First-principles data

Ag1 Au1 Hf8 Rh2 in I4/mmm, tetragonal, (110) biaxial strain, ε = -1% by r2SCAN => volume 19.3 Å3/atom
C3 La4 in I-43d, cubic by HISS => calculated lowest direct band-gap energy E_dir 1.092 eV
Hg1 Pb2 S6 Sn3 in P-31m, trigonal by LDA => volume 23.8 Å3/atom
Al4P2AsSb in I-42m by PBEsol => lowest optical-branch frequency at the BZ center (negative for an imaginary mode) 99.69 1/cm
SrPb5S6 in C2/m, at 1.5 GPa by PBEsol (remark: without LO-TO splitting) => top zone-centre optical mode 242 1/cm
N3 Nb1 Ti1 W1 in P-6, hexagonal by MACE-MPA-0 (machine-learned potential) => bulk modulus B 358 GPa
cubic perovskite BaNbO3 by LDA => volume 13.5 Å3/atom; vs observed: volume 13.18 Å³/atom (diffraction)
YTiB4 in Pmmm by LDA => density of states within about 0.4 eV of the Fermi energy 0.244 states/eV per atom, alloy formation enthalpy from the P6/mmm parent compounds YB2 and TiB2 96.77 meV per atom
Li1 Sb1 Sr1 in P4/nmm, tetragonal by HSE06 => lowest optical-branch frequency at the BZ center (negative for an imaginary mode) 74.57 1/cm
In2 P2 Sr1 in R-3m, rhombohedral by PBEsol (remark: without LO-TO splitting) => top zone-centre optical mode 271 1/cm
NiPtAl2 in Fm-3m by EAM (force field) => elastic tensor component C11 82.62 GPa, elastic tensor component C12 126.1 GPa, elastic tensor component C44 45.32 GPa
Cu1 In3 Pd4 in P4/mmm, tetragonal by PBEsol => ΔEf -0.44 eV per atom
Sc3In2Al in P4/mmm by HSE06 => volume 21.4 Å3/atom
Cd4MgS4Se in R3m, +1.6% biaxial strain in the (11-20) plane by r2SCAN => calculated lowest direct band-gap energy E_dir 1.204 eV
Mg1 S3 Se3 Zn5 in P3m1, trigonal, (0001) biaxial strain, ε = -1.2% by MACE-MPA-0 (machine-learned potential) => volume 22.2 Å3/atom
Al4 Ga3 Sr2 Zn1 in P-4m2, tetragonal by vdW-DF-C09 => density of states within about 0.2 eV of the Fermi energy 0.192 states/eV per atom
As1 B3 In1 Sb3 in P3m1, trigonal by PET-MAD-S 1.6 (machine-learned potential) => ΔEf 0.27 eV per atom
Cd4 S6 Se1 Zn3 in R3m, rhombohedral, at 2 GPa by HSE06 (remark: without LO-TO splitting) => top zone-centre optical mode 344 1/cm
beta-silicon nitride, -2.25% axial strain along [11-20] at fixed cross-section by PBEsol => strain energy per atom 6.796 meV per atom, σ (uniaxial, tension positive) -9.274 GPa
Cu3Au-type HfPt3 by LDA => density of states within about 0.2 eV of the Fermi energy 0.079 states/eV per atom
Bi2 O6 Pb1 Sn1 in R3, rhombohedral by HSE06 => volume 16.2 Å3/atom
Ca1 Pd2 Zr2 in I4/mmm, tetragonal by HISS (remark: without LO-TO splitting) => top zone-centre optical mode 214 1/cm
Mo1 Nb1 P4 Ta2 in P3m1, trigonal by PBEsol+DMFT => largest lasting magnetic moment of any d shell in the paramagnetic regime 0.099 μ_B, largest instantaneous d-electron local moment 1.739 μ_B, quasi-particle mass in units of the bare band mass 1.063
Al1 B1 Li2 Se4 in I-4, tetragonal by r2SCAN+D4 => average electron effective mass 0.42 m0